indium gallium oxide (In₃GaO₆) (R3)
functional: GGA-PBEsol
calculated band gap Eg: 1.06 eV

scandium tantalum carbide (ScTaC₂) (R3̄m), Si_{C}, 1/14 substitution
functional: GGA-PBE
mean density of states in a window of roughly ±0.4 eV centred on EF: 0.194 states/eV per atom

CuAl2-type Zr₂Fe
functional: GGA-PBEsol
enthalpy of formation: -0.18 eV atom⁻¹

Bi₂Sb₂SeTe₅ (Cm), V_{Bi}× (site 2 of 2), 30-atom supercell, referenced to the pure elements
functional: DFT-LDA
remark: doubtful: it includes the strain energy of another functional's geometry
formation energy E_f: 2.43 eV

InGaS3 (C2/m), (100) surface, 8.0 Å film
functional: GGA-PBEsol
surface energy γ: 0.29 J/m2

magnesium zinc oxide (Mg₅ZnO₆) (P6̄m2), V_{O}× (site 1 of 4), 36-atom supercell, referenced to the pure elements
functional: r²SCAN
formation energy E_f: 7.06 eV

strontium cadmium tin hydride (SrCdSnH₂) (P3m1), (112̄0) slab, 14.2 Å thick film
functional: GGA-PBEsol
valence band maximum below the vacuum level: 4.13 eV

intermetallic Fe₂Ni (P3̄m1), (101̄1) slab, 4.0 Å thick film
functional: GGA-PBEsol
average distance from each atom to its closest neighbor: 2.358 Å
separation of the film's two opposite outermost atomic planes: 1.936 Å
minimum nearest-neighbour distance: 2.358 Å

intermetallic LiRhAl₂ (Fm3̄m), (110) slab, 10.6 Å thick film
functional: GGA-PBEsol
mean density of states in a window of roughly ±0.2 eV centred on EF: 0.419 states/eV per atom

baddeleyite-type hafnium(IV) oxide, (010) slab, 10.4 Å thick film
functional: HSE
remark: doubtful: the cell's symmetry or starting geometry may have kept it from a lower structure
calculated Eg (direct): 2.975 eV
experiment: bulk HfO2 (monoclinic, P21/c): smallest direct gap 5.61 eV (powder, 300 K, diffuse reflectance)

orthorhombic germanium(II) selenide, 2D sheet, 2-layer slab
functional: DFT-LDA
calculated Eg (direct): 0.699 eV
experiment: GeSe (Pnma): smallest direct gap 1.52 eV (nanostructure, 4 layers, diffuse reflectance)

cadmium tin diarsenide (R3̄m), (112̄0) slab, 4.0 Å thick film
functional: DFT-LDA
valence band maximum below the vacuum level: 5.40 eV

TaNbW2Si8 (Cmm2)
functional: GGA-PBEsol
remark: without LO-TO splitting
top zone-centre optical mode: 407 1/cm

TiGe₂O₆ (C2), (001) slab, 17.6 Å thick film
functional: GGA-PBE
calculated Eg (direct): 3.909 eV

Ag2HgSiTe4 (I-42m), (100) surface, 15.5 Å film
functional: MACE-MPA-0 (machine-learned potential)
surface energy γ: 0.33 J/m2

strontium lead fluoride (SrPbF₄) (R3̄m), (112̄0) slab, 6.2 Å thick film
functional: HSE06@PBE
calculated band gap Eg: 5.75 eV